Simulation summary

PtTe (P63/mmc, hexagonal) by PBE+D3(BJ) → cell volume per atom 21.4 Å3/atom; vs experiment: volume = 19.93 Å³/atom (diffraction)
rock-salt SrTe (Fm-3m, cubic), +1.2% uniaxial strain along [001] by DFT (PBE) → cell volume per atom 38.3 Å3/atom